We ran PBE+D3(BJ) on SbVBi2I2 (P-6m2, hexagonal) and found that its net magnetic moment is 0.41 μB/atom.
When magnesium sulphide (P63mc, hexagonal) (-2.25% biaxial strain in the (11-20) plane) is calculated with r²SCAN+D3(BJ)-ATM, the volume is 22.0 Å³/atom. Experimentally, unstrained MgS (Fm-3m) has a volume of 17.61 Å³/atom (diffraction).
We ran GFN1-xTB (tight binding) on ordered AlP0.2As0.8 (R3m, rhombohedral) (+3% biaxial strain in the (0001) plane) and found that its energy relative to the unstrained cell is 15.25 meV/atom and its mean in-plane stress, positive in tension is 3.584 GPa.
We ran PET-OMat-S (machine-learned potential) on chalcopyrite silver indium diselenide (I-42d, tetragonal) (-2% biaxial strain in the (001) plane) (remark: without LO-TO splitting) and found that its highest zone-center phonon frequency is 195 cm-1. Experimentally, unstrained AgInSe2 (I-42d) has a highest zone-centre phonon of 219 cm⁻¹ (single crystal, polarised far-infrared reflectivity at room temperature).